Within HSE06@PBE, the (010) monoclinic sodium hydroxide surface (space group P2_1/m) (5.1-Å-thick slab) is found to have a calculated minimum direct energy gap of 4.081 eV.
Within LDA, the (11-20) surface of NaSnN (space group P63mc) (6.6 Å film) is found to have a calculated minimum direct energy gap of 0.791 eV.
Within HSE06@PBE, h-magnesia (space group P6_3/mmc) is found to have a calculated minimum direct energy gap of 4.995 eV. When MgO (rocksalt, Fm-3m) is measured, the band gap is 7.5 eV (direct).
The (100) surface of stishovite (SiO2) (space group P42/mnm) (4.2 Å film) was studied in GLLB-SC, where its calculated minimum direct energy gap equals 8.423 eV. Experimentally, bulk SiO2 (P42/mnm) has an optical gap of 8.75 eV (single crystal, 290 K, optical absorption threshold).